Computed values

crystal & space group & system & method & remark & computed band gap [eV] & measured \\
\hline
In$_2$GaAs$_3$ (indium gallium arsenide) & I$\bar{4}$m2 & (100) slab, d$_{slab}$ = 4.2 Å & HSE03 & - & 1.68 & - \\
CrSbS$_3$ & P3m1 & sheet, 2L & DFT (LDA) & - & 0.00 & bulk CrSbS3 (Pnma): band gap = 0.9 eV (resistivity against temperature) \\
In$_2$PAs (11$\bar{2}$0) & R$\bar{3}$m & d$_{slab}$ = 9.8 Å & WC+SOC & - & 0.00 & - \\
Li3LaBi2 & - & (10-10) film, about 12 Å thick & DFT-HSE06 & doubtful: the step to a band edge, which was taken from another method's bands, may not hold here & 0.33 & - \\
antifluorite Na$_2$Te (311) & - & d$_{slab}$ = 8.7 Å & HSE06@PBE & - & 2.04 & - \\
Pb$_2$SSe (11$\bar{2}$0) & P3m1 & d$_{slab}$ = 5.0 Å & HSE06@PBE & - & 2.34 & bulk PbS0.5Se0.5 (alloy, Fm-3m): band gap = 0.33 eV (300 K) \\
Ge & Ia-3 & (110) surface, 10.0 Å film, hydrogen-capped & PW91 & - & 0.00 & - \\
CoAl5 & P2/m & (001) surface, 19.4 Å film & DFT-PBE & - & 0.00 & - \\
rock-salt ZnO & - & - & HSE06@PBE & - & 2.42 & ZnO (wurtzite, P63mc): band gap = 3.2 eV \\
ZnSiN$_2$ & R$\bar{3}$m & - & HSE06@PBE & - & 3.61 & - \\
intermetallic CoCuAl (110) & I4mm & d$_{slab}$ = 8.0 Å & DFT-PBEsol & - & 0.00 & - \\
3R-MoS2 & R3m & sheet, 2 layers & optB86b-vdW & - & 1.19 & - \\
PbCdBr$_4$ (lead cadmium bromide) & P2/m & sheet, 2L & GLLB-SC & - & 4.40 & - \\
GaAlAsSb & P3m1 & - & HSEsol & - & 0.00 & - \\
Hf$_2$Ti$_2$CN$_3$ (11$\bar{2}$0) & R$\bar{3}$m & d$_{slab}$ = 7.8 Å & DFT-r2SCAN & - & 0.00 & - \\
W$_2$MoS$_4$Se$_2$ & Cm & - & rev-vdW-DF2 & - & 0.79 & - \\
intermetallic Al$_2$MnCu (110) & P4/mmm & d$_{slab}$ = 4.0 Å & DFT-PBEsol & - & 0.00 & - \\
zinc-blende AlP & F-43m & (110) surface, 11.7 Å film & MS2 & - & 1.66 & bulk AlP (cubic, F-43m): band gap = 2.42 eV \\
Zr$_3$SiGe$_2$N$_8$ & C2 & - & DFT-PBEsol & - & 1.51 & - \\
Cd$_4$TeS$_3$ & Pm$\bar{3}$m & - & DFT-PBEsol & - & 0.00 & - \\
SnSi$_7$ (tin silicide) & P$\bar{4}$3m & - & DFT-HSE06 & - & 0.75 & - \\
CuAl$_2$S$_4$ (copper aluminum sulfide) & R3m & sheet, 2L & vdW-DF-cx & - & 0.00 & - \\
ScAl$_3$N$_4$ (scandium aluminum nitride) & Cm & - & DFT-r2SCAN & - & 4.27 & - \\
ZrTiTeSe$_3$ & - & sheet & r2SCAN+SOC & - & 0.00 & - \\